{"compound": "K2CdSnS4", "space_group": "I-42m, No. 121", "system": "+1.5% biaxial strain in the (110) plane", "method": "SCAN0", "theoretical minimum direct band gap [eV]": 4.108}
{"compound": "ZnCd2C3N6", "space_group": "C2/m, No. 12", "system": "+1% biaxial strain in the (010) plane", "method": "HSE06 hybrid DFT", "theoretical minimum direct band gap [eV]": 3.686}
{"compound": "LiScRhSb", "space_group": "F-43m, No. 216", "method": "MS2", "theoretical minimum direct band gap [eV]": 1.238}
{"compound": "ZrS2", "space_group": "P63mc, No. 186", "system": "+2% uniaxial strain along [11-20]", "method": "HISS", "theoretical minimum direct band gap [eV]": 2.856}
{"compound": "ZnLu2O4", "space_group": "Fd-3m, No. 227", "method": "AM05", "theoretical minimum direct band gap [eV]": 2.224}
{"compound": "Zn2GeSiN4", "space_group": "Pm, No. 6", "method": "SG4", "theoretical minimum direct band gap [eV]": 0.618}
{"compound": "Mg2Pb3S5", "space_group": "R-3m, No. 166", "system": "+2% uniaxial strain along [1-100]", "method": "PBEsol0", "theoretical minimum direct band gap [eV]": 1.749, "strain energy [meV/atom]": 1.988, "uniaxial tensile stress (negative in compression) [GPa]": 1.429}
{"compound": "Nowotny–Juza LiZnAs", "method": "DD-r²SCANH", "theoretical minimum direct band gap [eV]": 1.611, "experimental value": "band gap = 1.5 eV (direct)"}
{"compound": "ScAl3N4", "space_group": "R3m", "method": "r²SCAN+D3(BJ)-ATM", "theoretical minimum direct band gap [eV]": 3.706}
{"compound": "Al5AsSb4", "space_group": "R3m, No. 160", "method": "HSEsol+SOC", "theoretical minimum direct band gap [eV]": 0.804}
{"compound": "YInSe2", "space_group": "R3m, No. 160", "method": "HSE06 hybrid DFT", "theoretical minimum direct band gap [eV]": 2.336}
{"compound": "TiO2(B)", "system": "+0.5% uniaxial strain along [010]", "method": "SCAN0", "theoretical minimum direct band gap [eV]": 5.654, "experimental value": "unstrained TiO2 (anatase, I41/amd): smallest direct gap = 3.5 eV"}
{"compound": "KNbSe2", "space_group": "P63/mmc, No. 194", "system": "on the lattice of KNbS2", "method": "DD-r²SCANH", "theoretical minimum direct band gap [eV]": 1.988}
{"compound": "NaSr4B3N6", "space_group": "Im-3m, No. 229", "system": "on the lattice of NaBa4B3N6", "method": "DFT-LDA", "theoretical minimum direct band gap [eV]": 2.316}
{"compound": "AlB3N4", "space_group": "P-43m, No. 215", "system": "+1.5% uniaxial strain along [111]", "method": "HSE06 hybrid DFT", "theoretical minimum direct band gap [eV]": 4.984}
{"compound": "HfThF8", "space_group": "I-4m2", "method": "EV93", "theoretical minimum direct band gap [eV]": 6.468}
{"compound": "AgAlSe2", "space_group": "P3m1, No. 156", "system": "-1.5% biaxial strain in the (0001) plane, other dimensions held", "method": "HSE06 hybrid DFT", "theoretical minimum direct band gap [eV]": 2.026, "experimental value": "unstrained AgAlSe2 (I-42d): band gap = 2.7 eV (powder, diffuse reflectance)"}
{"compound": "Al4PAs2Sb", "space_group": "R3m, No. 160", "system": "at 1.5 GPa", "method": "HSE06 hybrid DFT", "theoretical minimum direct band gap [eV]": 1.438}
{"compound": "Zn4SSeTe2", "space_group": "Cm, No. 8", "system": "-3% uniaxial strain along [010]", "method": "WC", "remark": "doubtful: the gap is so narrow that the bands may be crossed or inverted", "theoretical minimum direct band gap [eV]": 0.121}
{"compound": "MoN2", "space_group": "P-6m2, No. 187", "system": "+2.25% biaxial strain in the (0001) plane, other dimensions held", "method": "HSE06 hybrid DFT", "theoretical minimum direct band gap [eV]": 1.565}
{"compound": "CsRbPdH2", "space_group": "R3m, No. 160", "method": "HSEsol", "theoretical minimum direct band gap [eV]": 2.761}
{"compound": "KLiTl2O2", "space_group": "Cm, No. 8", "method": "HSE06 hybrid DFT", "theoretical minimum direct band gap [eV]": 2.614, "mh* (harmonic average over directions) [mₑ]": 1.377, "G_VRH [GPa]": 11.46, "Hill Young's modulus EH [GPa]": 29.10, "Poisson's ratio νH in the Hill approximation": 0.270, "polycrystalline longitudinal sound velocity [km/s]": 2.433}
{"compound": "Cd2GeSiAs4", "space_group": "I-4, No. 82", "system": "at 6 GPa", "method": "r2SCAN meta-GGA", "theoretical minimum direct band gap [eV]": 1.085}
{"compound": "Mg2HfO4", "space_group": "C2/m", "method": "r²SCANh", "theoretical minimum direct band gap [eV]": 5.331}